Calculated properties

Calculations on rhombohedral ordered In$_{0.5}$GaAl$_{0.5}$O$_{3}$ (R3, no. 146) with r²SCAN yield a calculated smallest valence-to-conduction band gap at the same k-point of 3.209 eV.

With LAK, we obtain for WMo3S8 (P-6m2) (-1% biaxial strain in the (0001) plane) a calculated smallest valence-to-conduction band gap at the same k-point of 1.851 eV.

Calculations on cubic NaAu$_{3}$S$_{2}$ (Fd$\bar{3}$m, no. 227) with GGA-PBE yield a calculated smallest valence-to-conduction band gap at the same k-point of 0.400 eV.

Calculations on hexagonal ordered GaSe$_{0.5}$S$_{0.5}$ (P6$_{3}$mc, no. 186) ((0001)-plane biaxial strain: -1.5%) with GW (G₀W₀@PBE) yield a calculated smallest valence-to-conduction band gap at the same k-point of 2.674 eV.

Calculations on alpha-CsPbBr$_{3}$ ((001)-plane biaxial strain: +1.5%) with HSE06@PBE yield a calculated smallest valence-to-conduction band gap at the same k-point of 1.967 eV.

Calculations on AlGa3PAs3 (Pm) with HSE06@PBE yield a calculated smallest valence-to-conduction band gap at the same k-point of 1.651 eV.

Calculations on thenardite (Na2SO4) (Fddd) (+4.5% biaxial strain in the (001) plane) with WC yield a calculated smallest valence-to-conduction band gap at the same k-point of 4.762 eV.

Calculations on CsCl-type TlBr (Pm-3m) with GGA-PBEsol yield a calculated smallest valence-to-conduction band gap at the same k-point of 1.580 eV. As measured, it has a smallest direct gap of 3.02 eV (CsCl structure, 4.2 K, X6+ to X6-).

With PBE0@PBE, we obtain for orthorhombic GeTeO$_{4}$ (Cmmm, no. 65) a calculated smallest valence-to-conduction band gap at the same k-point of 3.260 eV.

Calculations on orthorhombic ordered Hf$_{0.25}$Zr$_{0.75}$O$_{2}$ (Pmm2, no. 25) ([010] axis strained uniaxially by -0.8%) with HSE06@PBE yield a calculated smallest valence-to-conduction band gap at the same k-point of 6.266 eV.

With HSE06@PBE, we obtain for Cd2ZnTe3 (I-4m2) (-3% uniaxial strain along [001], other dimensions held) a calculated smallest valence-to-conduction band gap at the same k-point of 1.733 eV.

With GGA-PBEsol, we obtain for hexagonal ordered Si$_{0.5}$Ge$_{0.5}$ (P$\bar{6}$m2, no. 187) a calculated smallest valence-to-conduction band gap at the same k-point of 0.465 eV.

With HSE06@PBE, we obtain for orthorhombic MgGeN2 (Pna21) (+2% uniaxial strain along [010]) a calculated smallest valence-to-conduction band gap at the same k-point of 3.994 eV. Experimentally, MgGeN2 (Pna21) has a band gap of 4.28 eV (film, optical transmittance).

With HSE, we obtain for monoclinic TaBiV$_{2}$O$_{10}$ (Pm, no. 6) a calculated smallest valence-to-conduction band gap at the same k-point of 1.850 eV.

Calculations on monoclinic ordered Rb$_{0.5}$Na$_{0.5}$Au$_{3}$S$_{2}$ (Cm, no. 8) with GGA-PBE yield a calculated smallest valence-to-conduction band gap at the same k-point of 1.138 eV.

With PBE+D3, we obtain for NaH (Fm-3m) a calculated smallest valence-to-conduction band gap at the same k-point of 4.737 eV.

Calculations on tetragonal GaAl$_{2}$PAs$_{2}$ (I$\bar{4}$m2, no. 119) ((001)-plane biaxial strain: +3%, cell clamped out of plane) with PBE0@PBE yield a calculated smallest valence-to-conduction band gap at the same k-point of 2.196 eV.

Calculations on trigonal Cd$_{3}$Zn$_{3}$S$_{5}$Se (P3m1, no. 156) with HSE06@PBE yield a calculated smallest valence-to-conduction band gap at the same k-point of 2.219 eV.

With HSE06@PBE, we obtain for hexagonal B$_{2}$NP (P$\bar{6}$m2, no. 187) a calculated smallest valence-to-conduction band gap at the same k-point of 0.804 eV.

With HSE06@PBE, we obtain for an isolated sheet of ordered In$_{0.75}$Ga$_{0.25}$Se$_{0.75}$S$_{0.25}$ (isotropic in-plane strain of -1.2%) a calculated smallest valence-to-conduction band gap at the same k-point of 2.542 eV.

With r²SCAN, we obtain for tetragonal TiSi$_{2}$C$_{3}$ (I$\bar{4}$m2, no. 119) ((001)-plane biaxial strain: +2%, cell clamped out of plane) a calculated smallest valence-to-conduction band gap at the same k-point of 1.164 eV.

Calculations on tetragonal ordered Sn$_{0.5}$Ge$_{0.5}$O$_{2}$ (I4$_{1}$md, no. 109) ((001)-plane biaxial strain: +1.5%) with PBE0 yield a calculated smallest valence-to-conduction band gap at the same k-point of 3.486 eV.

With HSE03, we obtain for Ruddlesden–Popper Li$_{2}$SrTa$_{2}$O$_{7}$ (I4/mmm, no. 139) ((001)-plane biaxial strain: +2.4%) a calculated smallest valence-to-conduction band gap at the same k-point of 3.774 eV. Experiment gives Li2SrTa2O7 (Cmcm) an optical gap of 3.9 eV (roughly, at an unstated temperature, by diffuse reflectance, on a powder).

With HSE06@PBE, we obtain for SrHfCO (P3m1) a calculated smallest valence-to-conduction band gap at the same k-point of 2.537 eV.